First-principles data

* YSc2InN4 [P4/mmm]: DFT (PBE) single-crystal elastic constant C44 131.6 GPa
* 2H-SiC [#186], starting prototype: wurtzite: non-SCC DFTB (tight binding) K0 195 GPa; vs observed: SiC (phase not stated): bulk modulus 224 GPa
* In7GaTeSe7 [#156]: rev-vdW-DF2 mean atomic volume 29.9 A^3/atom
* hexagonal BN, +1.5% axial strain in the [1-100] direction: rVV10 electron band mass 0.55 m_0
* In3GaN3Sb [Pm]: vdW-DF-C09 average DOS within approximately ±0.2 eV of the Fermi level 0.208 states/eV per atom
* HfZrS2TeSe [Pm]: PBE+D3(BJ) mean atomic volume 24.6 A^3/atom
* monoclinic InSe: PBE+D3(BJ) crystal density 6.211 g/cm3, average nearest-neighbor distance 2.689 Å, lattice parameter a 11.89 Å, unit-cell edge length b 4.140 Å, lattice parameter c 4.503 Å, angle between the a and c axes of the conventional cell 110.8 °; vs observed: InSe (rhombohedral, R3m): density 5.53 g/cm³
* GaVC2 [P3m1], +3.6% biaxial strain in the (0001) plane: DFT (LDA) average DOS within approximately ±0.2 eV of the Fermi level 0.307 states/eV per atom
* In3Au [Fm-3m]: PET-OMat-S (machine-learned potential) (remark: without LO-TO splitting) maximum zone-center phonon frequency (no LO-TO splitting) 76 cm-1
* wurtzite MgTe [#186], +1% (0001) biaxial strain: DFT (PBE) static dielectric constant ε0 8.1; vs observed: unstrained MgTe (β, wurtzite, P63mc): static permittivity 6.1
* Mo4GaSe8 [#216], +1% (111) biaxial strain: DFT (PBEsol) (remark: doubtful: the cells may differ in a second way, such as a distortion that only some of them made, so their differences needn't come from the stated change) mean atomic volume 20.0 A^3/atom; vs observed: unstrained Mo4GaSe8 (F-43m): volume 20.20 Å³/atom (65 K, diffraction)
* GeSi3C3Sn [#156]: PET-OMat-S (machine-learned potential) lowest zone-centre optic mode frequency (negative when imaginary) 63.05 cm-1
* TaNb5N6 [#25], +1% axial strain in the [100] direction: MACE-MPA-0 (machine-learned potential) mean atomic volume 11.0 A^3/atom
* YSc4N5 [#12], (001)-plane biaxial strain: +2%, cell clamped out of plane: DFT (r2SCAN) strain energy 13.35 meV atom⁻¹, average in-plane stress (tensile positive) 8.870 GPa
* NiPO3, 2D form, lattice fixed to that of TiPO3: DFT (PBEsol) largest on-site spin moment 1.550 Bohr magnetons
* AgYO2 [#194]: PET-OMAD-S (machine-learned potential) mean atomic volume 16.1 A^3/atom